DFT (PBEsol) predicts that Pb4SnSe3Te2 (space group R-3m) (remark: doubtful: the gap is so narrow that the bands may be inverted) has a harmonic average of the effective mass of holes over crystal directions of 0.094 mₑ.

DD-r2SCANH predicts that NaAgSe (sodium silver selenide) (space group Cmme) has a calculated band gap of 3.46 eV.

HSE06 hybrid DFT predicts that CdSnS (cadmium tin sulfide) (space group P3m1) ((0001) in-plane biaxial strain of +2.4%) has a calculated band gap of 0.00 eV.

r2SCAN meta-GGA predicts that Ga2Si2O7 (space group C2/m) has a harmonic average of the effective mass of holes over crystal directions of 1.621 mₑ.

r2SCAN meta-GGA gives Ga4CO4 (space group Cmc21) (on the lattice of Al4CO4) an average nearest-neighbor distance of 1.835 Å and an average Ga-site bond length (4 nearest neighbors) of 1.858 Å.

PET-OMAD-S (machine-learned potential) predicts that intermetallic BaAl<sub>4</sub> (space group I4/mmm) ((001) in-plane biaxial strain of +0.75%) has a V/N of 23.2 Å³ per atom.

r2SCAN meta-GGA predicts that intermetallic YCo<sub>2</sub>In (space group Pmma) has a mean density of states in a window of roughly ±0.2 eV centred on E<sub>F</sub> of 0.679 states/eV per atom, a degree of spin polarisation around E<sub>F</sub> of -30.08 % and a highest spin magnetic moment among all atomic sites of 1.849 μ_B.

r2SCAN+rVV10 predicts that intermetallic Co<sub>2</sub>NiIr<sub>2</sub>Al<sub>5</sub> (space group P-1) has a mean density of states in a window of roughly ±0.4 eV centred on E<sub>F</sub> of 0.398 states/eV per atom.

r2SCAN meta-GGA predicts that Sc3CuO (space group Cmcm) (+2% uniaxial strain along [100]) has a calculated band gap of 0.00 eV.

DFT (PBEsol) predicts that intermetallic V<sub>3</sub>In (space group P4/mmm) (keeping the Nb<sub>3</sub>In lattice) has a stiffness matrix element C13 of 24.87 GPa, a stiffness matrix element C33 of 83.19 GPa, a stiffness matrix element C44 of 30.62 GPa, a Poisson's ratio (Voigt–Reuss–Hill average) of 0.173, a v<sub>L</sub> (polycrystal) of 3.696 km/s and an aggregate shear-wave velocity V<sub>S</sub> of 2.325 km/s.

mBJ predicts that C<sub>2</sub>H<sub>8</sub>Cl<sub>2</sub>N<sub>4</sub>S<sub>2</sub>Zn (space group P-1) has an average electron effective mass of 6.75 mₑ.

SG4 predicts that HgMg<sub>2</sub>Te<sub>3</sub> (mercury magnesium telluride) (space group Imm2) has a lowest zone-centre optic mode frequency (negative when imaginary) of 28.53 1/cm.

HSE06+D3 predicts that HfZrTiSe<sub>6</sub> (hafnium zirconium titanium selenide) (space group Cm) (uniaxial strain ∥ [100]: +2%) has a calculated lowest direct bandgap of 0.944 eV, a strain-induced change in total energy of 3.298 meV atom⁻¹ and a σ (uniaxial, tension positive) of 2.222 GPa.

HSE06 hybrid DFT predicts that Cd<sub>2</sub>MnPN<sub>4</sub> (space group Fmm2) has a highest spin magnetic moment among all atomic sites of 3.611 μ_B.

vdW-DF-cx gives SbIr<sub>7</sub> (space group Fm-3m) a calculated band gap of 0.00 eV.

HSEsol predicts that intermetallic Mn<sub>5</sub>FePt<sub>2</sub>Ni<sub>8</sub> (space group P-1) has a calculated band gap of 0.00 eV.

r2SCAN+rVV10 predicts that Ba<sub>2</sub>AlBiO<sub>6</sub> (barium aluminum bismuth oxide) (space group Fm-3m) has a V/N of 13.4 Å³ per atom.

HSE06 hybrid DFT predicts that LaFeO<sub>3</sub> (lanthanum iron oxide) (space group R-3c) (all spins aligned parallel) has a net spin moment of 1.00 μB/atom. In experiments on LaFeO3 (orthorhombic perovskite, Pnma), the saturation moment per atom is 0.0088 μB (single crystal, in a saturating field, weak ferromagnetic moment of canted antiferromagnet).

HSE06 hybrid DFT gives O3-NaScO2 (space group R-3m) a V/N of 11.8 Å³ per atom. Measurements on it find a volume of 11.77 Å³/atom (diffraction).

MACE-MPA-0 (machine-learned potential) gives Fe3CoNi4 (space group C2/m) a lowest zone-centre optic mode frequency (negative when imaginary) of 133.0 1/cm.

PET-OMAD-S (machine-learned potential) predicts that Sb<sub>3</sub>Se<sub>4</sub> (space group P6<sub>3</sub>/m) has a V/N of 26.5 Å³ per atom.

HSE06 hybrid DFT gives RbAlBiH (space group P3m1) (remark: doubtful) a harmonic average of the effective mass of holes over crystal directions of 0.143 mₑ.

r2SCAN+D3(BJ) gives BiSeBr (space group P3m1) an E<sub>form</sub> of -0.72 eV atom⁻¹.

r2SCAN meta-GGA gives intermetallic V<sub>3</sub>Zn<sub>2</sub> (space group I4/mmm) (uniaxial strain ∥ [110]: +1.5%) a V/N of 13.4 Å³ per atom.